{"formula": "aluminum nitride", "sg": "F-43m", "case": "-1.5% strain along the [111] axis, no transverse cell relaxation", "experiment": "AlN (F-43m): smallest direct gap 5.93 eV (film, spectroscopic ellipsometry)", "xc": "PBEsol", "calculated direct gap Eg,dir [eV]": 4.067}
{"formula": "Na2PtSe2", "sg": "Cmc21", "case": "+1.2% uniaxial strain along [010]", "xc": "GW (G0W0 from r2SCAN)", "calculated direct gap Eg,dir [eV]": 2.615}
{"formula": "ordered Mg0.25Cd0.5Hg0.25S", "sg": "Pm", "case": "+1.2% strain applied along the [001] axis", "xc": "HSE06", "calculated direct gap Eg,dir [eV]": 2.095}
{"formula": "wolframite-type magnesium molybdate", "sg": "P2/c", "case": "-3.6% biaxial strain parallel to (001), zero out-of-plane strain", "experiment": "unstrained MgMoO4 (C2/m): band gap 4.97 eV (single crystal, optical absorption edge)", "xc": "HSE06", "calculated direct gap Eg,dir [eV]": 4.027}
{"formula": "HgZn2STe2", "sg": "Imm2", "xc": "GW (G0W0 from HSE06)", "calculated direct gap Eg,dir [eV]": 1.391}
{"formula": "KFr2AsH2F4", "sg": "I4/mmm", "xc": "r2SCAN", "calculated direct gap Eg,dir [eV]": 2.773}
{"formula": "zincblende magnesium telluride", "experiment": "band gap 3.5 eV (quoted in the Experimental column of Table 1)", "xc": "QSGW", "calculated direct gap Eg,dir [eV]": 4.489}
{"formula": "barium zincate", "sg": "Cmcm", "case": "P = 5 GPa", "xc": "PBEsol+D3", "calculated direct gap Eg,dir [eV]": 2.526}
{"formula": "ordered Mg0.375Cd0.125Zn0.5S", "sg": "P3m1", "xc": "DD-r2SCANH", "calculated direct gap Eg,dir [eV]": 3.638}
{"formula": "BiCdBaK2Sb", "sg": "I212121", "xc": "r2SCAN", "calculated direct gap Eg,dir [eV]": 0.571}
{"formula": "BaSiO3", "sg": "R-3m", "case": "+2.4% biaxial strain in the (11-20) plane, other dimensions held", "xc": "LDA", "calculated direct gap Eg,dir [eV]": 3.197}
{"formula": "Zn3CdMg2O6", "sg": "P3m1", "xc": "DD-RSH-CAM", "calculated direct gap Eg,dir [eV]": 4.462}
{"formula": "Al5GaPAs5", "sg": "P3m1", "xc": "evGW0@r2SCAN", "calculated direct gap Eg,dir [eV]": 2.457}
{"formula": "InB3N4", "sg": "Cm", "case": "(001)-plane biaxial strain: +1%", "xc": "GW (G0W0 from r2SCAN)", "calculated direct gap Eg,dir [eV]": 1.870}
{"formula": "AlNaRbCsH6", "sg": "F-43m", "case": "+1% biaxial strain parallel to (001), zero out-of-plane strain", "xc": "AM05", "calculated direct gap Eg,dir [eV]": 2.402}
{"formula": "rhombohedral barium titanate", "case": "(0001)-plane biaxial strain: +0.8%", "experiment": "unstrained BaTiO3 (tetragonal, P4mm): smallest direct gap 3.05 eV (single crystal, 298 K, from k^2 extrapolation, optical absorption edge)", "xc": "HSE06", "calculated direct gap Eg,dir [eV]": 4.417}